With rev-vdW-DF2, we obtain for vacancy-ordered double perovskite rubidium hexabromopalladate a bulk modulus of 17 GPa. With PET-OMAD-S (machine-learned potential), we obtain for C54 titanium digermanide (Fddd) (biaxially strained by -0.5% in the (010) plane) a volume of 15.4 Å³ per atom. When unstrained TiGe2 (Fddd) is measured, the volume is 15.97 Å³/atom (diffraction). With r2SCAN, we obtain for GaIn4AsSb4 (R3m) a density of 5.527 g/cm³, a mean distance to the nearest neighbour of 2.744 Å, a lattice constant a of 4.525 Å, a lattice constant c of 55.45 Å and a mean distance from the In site to its 4 nearest neighbours of 2.797 Å. With LDA, we obtain for tetragonal Co2Ni2GeSi (P4mm) a net moment of 0.00 μB per atom.